Calculated properties

hexagonal AsNbSe2Te2 (P-6m2, hexagonal) was studied in PBE+D3(BJ), where its volume equals 23.5 Å³/atom. Within PBE+U, cubic SrCo3Ru4O12 (strontium cobalt ruthenium oxide) (Im-3, cubic) is found to have a largest spin moment on one atom of 2.460 μB. Within EAM (force field), CuNi (P-6m2) is found to have a volume of 11.5 Å³/atom. Within DFT-PBEsol, trigonal Cd4Mg2S3Se3 (P3m1, trigonal) is found to have an energy of formation of -0.83 eV/atom. rhombohedral SrZrPd2P2 (strontium zirconium palladium phosphide) (R3m, rhombohedral) was studied in DFT-PBEsol, where its energy of formation equals -0.81 eV/atom. Within DFT-PBE, monoclinic FePtGeSi (P21, monoclinic) (remark: doubtful) is found to have an energy of formation of -0.25 eV/atom. Within RPBE, hexagonal Ga2AlBN4 (P-6m2, hexagonal) (remark: doubtful: it includes the strain energy of another functional's geometry) is found to have an energy of formation of -0.08 eV/atom. wurtzite boron nitride was studied in DFT (r2SCAN), where its static permittivity equals 6.9. When BN (phase not stated) is measured, the static permittivity is 7.1 (298 K, from infrared measurement). Within MACE-MPA-0 (machine-learned potential), orthorhombic Li-Zr-Ni-In compound LiZr2NiIn (Cmmm, orthorhombic) is found to have a bulk modulus of 55 GPa. cubic AlN (aluminum nitride) (F-43m, cubic) was studied in SCAN, where its volume equals 10.4 Å³/atom. In the lab, AlN (P63mc) shows a volume of 10.43 Å³/atom (diffraction). L12 lanthanum tristannide (Pm-3m, cubic) was studied in MACE-MPA-0 (machine-learned potential), where its lowest optical phonon at the zone centre (negative if imaginary) equals 33.73 cm⁻¹. lithium niobate-type zinc metagermanate ((10-10) plane strained biaxially by -1%) was studied in DFT (LDA), where its hole mass (harmonic mean over directions) equals 2.587 m_e, its energy relative to the unstrained cell equals 2.299 meV/atom and its mean in-plane stress, positive in tension equals -4.007 GPa. Within DFT-PBEsol, LiAuCo2O4 (C2/m) (remark: doubtful) is found to have a calculated smallest direct gap of 0.534 eV. Within revPBE, cubic Lu-Mg compound LuMg3 (Pm-3m, cubic) (remark: without LO-TO splitting) is found to have a top optical phonon of 217 cm-1. Within GFN1-xTB (tight binding), InGa4AlN6 (Cm) (+2% uniaxial strain along [100]) is found to have a volume of 13.6 Å³/atom. tetragonal Co-Fe-Pt-Ni compound CoFePt3Ni3 (P-4m2, tetragonal) was studied in RPBE (remark: doubtful: it includes the strain energy of another functional's geometry), where its energy of formation equals -0.13 eV/atom. trigonal InBN2 (P3m1, trigonal) was studied in DFT (LDA), where its energy of formation equals -0.13 eV/atom. Within rev-vdW-DF2, rhombohedral InGaAsCl (R3m, rhombohedral) is found to have an energy of formation of -0.39 eV/atom. Within DFT (r2SCAN), Hg2SSe (P3m1) (+1% uniaxial strain along [0001]) is found to have a lowest optical phonon at the zone centre (negative if imaginary) of 19.56 cm⁻¹. cubic gallium nitride was studied in HSE06+D3(BJ), where its calculated smallest direct gap equals 2.789 eV. Experiment gives it a band gap of 3.23 eV (β, 300 K, direct). rhombohedral ScGa3B3 (scandium gallium boride) (R3m, rhombohedral) was studied in DFT-PBEsol, where its energy of formation equals 0.27 eV/atom. Within PBE+U, CsMgGdS3 (Cmcm) is found to have a lattice constant a of 4.169 Å, a lattice constant b of 15.65 Å and a lattice constant c of 10.96 Å. Within DFT (LDA), orthorhombic Re-Ir compound Re3Ir5 (Pmm2, orthorhombic) is found to have a calculated band gap of 0.00 eV. TiV3O6 (R3) was studied in HSEsol, where its calculated band gap equals 0.00 eV.